Calculated properties

Q: What does HSE06@PBE give for Bi$_2$YO$_4$Cl in #123 (uniaxial [001] strain of +0.75%)?
A: The theoretical band gap E$_g$ is 2.46 eV.
As measured, unstrained Bi2YO4Cl (P4/mmm) has a band gap of 2.5 eV (powder, diffuse reflectance).

Q: What does DFT (PBE) give for La2NP in R-3m (-1% biaxial strain in the (0001) plane) (remark: without LO-TO splitting)?
A: The top zone-centre optical mode is 352 cm^-1.

Q: What does PET-MAD-S 1.6 (machine-learned potential) give for NbTi$_2$Hf$_3$N$_6$ in #38 (remark: without LO-TO splitting)?
A: The top zone-centre optical mode is 628 cm^-1.

Q: What does DFT (PBEsol) give for In2AlGaO6 in Cm (-0.75% biaxial strain in the (001) plane) (remark: doubtful)?
A: The hole effective mass (harmonic mean over directions) is 3.284 m_0.

Task: estimate the DFT (PBEsol) result for PbGaCo$_3$Mn$_3$ in #99.
Answer: density 9.912 g/cc, ⟨d$_{NN}$⟩ 2.505 Å, unit-cell edge length a 3.888 Å, c 6.855 Å and mean bond length between the Pb site and its 12 nearest neighbours 2.720 Å

Q: What does Stillinger-Weber (force field) give for trigonal Zn3SSeTe in No. 156?
A: The bulk modulus B is 93 GPa.

Q: What does DFT (PBEsol) give for Mo$_2$Hf$_2$CN in #65?
A: The DOS near E$_F$ (about ±0.2 eV) is 0.599 states/eV per atom.

Task: estimate the DFT-LDA result for MoSeTe in #187.
Answer: mean atomic volume 21.4 Å³/atom

Task: estimate the PET-MAD-S 1.6 (machine-learned potential) result for Pt3NiSi4 in Pm (+2% biaxial strain in the (001) plane).
Answer: mean atomic volume 14.6 Å³/atom

Task: estimate the DFT (PBE) result for In$_{2}$GaAlSe$_{6}$ in P-6m2.
Answer: mean atomic volume 25.5 Å³/atom

Q: What does DFT (PBEsol) give for NiCoRuTa in #216?
A: The density is 12.64 g/cc, the ⟨d$_{NN}$⟩ is 2.574 Å, the unit-cell edge length a is 5.943 Å and the mean bond length between the Ta site and its 8 nearest neighbours is 2.574 Å.

Q: What does DFT (PBEsol) give for AgAlTe$_2$ (silver aluminum ditelluride) in #156?
A: The unit-cell edge length a is 4.406 Å, the c is 7.249 Å, the density is 5.315 g/cc and the ⟨d$_{NN}$⟩ is 2.628 Å.

Q: What does DFT (PBEsol) give for ScTe in P63/mmc?
A: The mean atomic volume is 24.4 Å³/atom.
In the lab, it shows a volume of 24.71 Å³/atom (293 K, diffraction).

Q: What does HSE06 hybrid DFT give for GeTiO4 in Pmmm?
A: The theoretical band gap E$_g$ is 3.15 eV.

Task: estimate the r2SCAN meta-GGA result for RhRu$_{11}$ in #38 (under biaxial strain of +2.4% in the (010) plane, other dimensions fixed).
Answer: DOS near E$_F$ (about ±0.4 eV) 0.877 states/eV per atom and average in-plane stress (tensile positive) 17.15 GPa

Q: What does DFT-LDA give for CrK$_2$F$_4$ in #69 (remark: not the ground state; doubtful: the gap is so narrow that the bands may be crossed or inverted)?
A: The theoretical band gap E$_g$ is 0.04 eV.

Q: What does DFT (PBEsol) give for rock-salt tin monophosphide in #225?
A: The density is 5.923 g/cc, the ⟨d$_{NN}$⟩ is 2.758 Å, the unit-cell edge length a is 5.516 Å and the minimum distance from Sn to any other atom is 2.758 Å.
Measurements on SnP (Fm-3m) find a density of 5.86 g/cm³ (NaCl type, high-pressure phase quenched to ambient, powder X-ray diffraction) and a = 5.536 Å (NaCl type, high-pressure phase quenched to ambient, powder X-ray diffraction).

Task: estimate the AM05 result for Ni$_2$Pd$_3$CoFe$_2$ in #47.
Answer: net spin moment 1.26 Bohr magnetons per atom

Task: estimate the DFT (PBEsol) result for Zn$_2$MgTe$_3$ in #156 (+1.6% (11$\bar{2}$0) biaxial strain).
Answer: theoretical direct band gap 1.110 eV

Task: estimate the PET-OMat-S (machine-learned potential) result for wurtzite zinc telluride.
Answer: elastic constant C$_{44}$ 17.46 GPa, Poisson's ratio ν$_H$ in the Hill approximation 0.281, longitudinal wave velocity of the polycrystalline aggregate 3.558 km/s, polycrystalline transverse sound velocity 1.966 km/s and Debye temperature (elastic) 210.9 K
As measured, ZnTe (F-43m) has a Poisson's ratio of 0.31, a longitudinal speed of sound of 3.8 km/s (298 K) and a Debye temperature of 223 K.

Q: What does CHGNet 0.3.0 (machine-learned potential) give for semi-Heusler copper manganese antimonide (remark: not the ground state)?
A: The bulk modulus B is 95 GPa.
When it is measured, the bulk modulus is 58.2 GPa (powder, synchrotron XRD in a diamond anvil cell).

Q: What does r2SCAN meta-GGA give for CuScO$_2$ (copper scandium oxide) in #123?
A: The DOS near E$_F$ (about ±0.2 eV) is 0.305 states/eV per atom and the Fermi-surface average of v$_F$ is 5.121 10⁵ m/s.

Task: estimate the DFT (PBE) result for Ta$_2$HfO$_6$ in #164 (cell parameters taken from HfZr$_2$O$_6$).
Answer: DOS near E$_F$ (about ±0.2 eV) 0.470 states/eV per atom

Q: What does PET-OMat-S+D3(BJ) (machine-learned potential) give for huanzalaite (magnesium wolframate) (-0.8% (100) biaxial strain)?
A: The strain energy E$_s$ is 1.080 meV/atom and the average in-plane stress (tensile positive) is -1.954 GPa.